{"formula": "alpha-GeSe", "sg": "Pnma", "case": "sheet, 2 layers", "measured": "GeSe (Pnma): smallest direct gap 1.52 eV (nanostructure, 4 layers, diffuse reflectance)", "xc": "HSE06@PBE", "theoretical minimum vertical band gap [eV]": 1.518}
{"formula": "CKNS", "sg": "Pbcm, no. 57", "measured": "formation enthalpy -200.16 kJ/mol (298 K)", "xc": "GGA-PBE", "remark": "doubtful: it includes the strain energy of another functional's geometry", "E_f [eV atom⁻¹]": -0.5}
{"formula": "body-centered cubic Nb", "case": "(001) surface, 16.5 Å film", "measured": "Nb (Im-3m): mean surface energy 2.21 J/m² (at melting point, in vacuum, zero creep)", "xc": "GGA-PBEsol", "remark": "doubtful: it includes the strain energy of another functional's geometry", "surface energy per unit area [J/m2]": 2.6}
{"formula": "AlB2-type Al2Th", "case": "(11-20) surface, 6.6 Å film", "xc": "r2SCAN+rVV10", "density of states within about 0.2 eV of the Fermi energy [states/eV per atom]": 0.924}
{"formula": "MoSeTe", "sg": "P-6m2, no. 187", "case": "Bi-for-Te substitution (Bi_Te), 1 in 8", "xc": "rVV10", "remark": "doubtful: the moment doesn't fit the electron count, so bands are partly filled on this k-mesh", "total spin magnetic moment of the cell [μB]": 0.750, "maximum spin magnetic moment on a single atom [μB]": 0.095}
{"formula": "GeO2Pb", "sg": "Pc, no. 7", "xc": "rev-vdW-DF2", "effective mass of electrons [m_0]": 0.59}
{"formula": "AlGaLa", "case": "slab model of the (100) surface, about 13 Å thick (on the ordered crystal's own axes)", "xc": "GGA-PBE", "density of states within about 0.2 eV of the Fermi energy [states/eV per atom]": 0.956}
{"formula": "FeB-type SiTi", "sg": "Pnma, no. 62", "case": "(100) surface, 13.1 Å film", "xc": "GGA-PBEsol", "remark": "doubtful: it includes the strain energy of another functional's geometry", "surface energy per unit area [J/m2]": 2.5}
{"formula": "PbS", "case": "slab model of the (001) surface, about 15 Å thick, with Zn for the outermost Pb", "xc": "GGA-PBE", "theoretical energy band gap [eV]": 0.0}
{"formula": "diamond cubic Si", "case": "(111) surface, 6.3 Å film, hydrogen-capped", "xc": "HSE", "CBM depth below vacuum [eV]": 3.2}
{"formula": "AgAlCo", "sg": "I4mm, no. 107", "case": "(100) surface, 7.2 Å film", "xc": "GGA-PBEsol", "density of states within about 0.2 eV of the Fermi energy [states/eV per atom]": 1.022}
{"formula": "Mo2S3Se", "sg": "P21/m, no. 11", "case": "ultrathin sheet, 2 layers", "measured": "Mo2S3Se (alloy, P63/mmc): optical gap 1.79 eV (1 layer, photoluminescence)", "xc": "LDA", "theoretical energy band gap [eV]": 1.0}
{"formula": "wurtzite GaP", "sg": "P63mc", "case": "(10-10) surface, 13.4 Å film", "measured": "GaP (F-43m): ionisation energy 6 eV (approximate)", "xc": "PBE+D3(BJ)+SOC", "VBM depth below vacuum [eV]": 5.3}
{"formula": "Si5Sn", "sg": "P3m1, no. 156", "xc": "HSE03", "theoretical width of the largest electronic gap close to EF [eV]": 0.562, "theoretical electronic gap between occupied and empty levels [eV]": 0.562}
{"formula": "Li3Sc", "sg": "Pm-3m, no. 221", "xc": "PET-OMat-S (machine-learned potential)", "bulk elastic modulus [GPa]": 21}
{"formula": "Ge2SiSn", "sg": "Cm, no. 8", "xc": "PET-OMAD-S (machine-learned potential)", "E_f [eV atom⁻¹]": 0.1}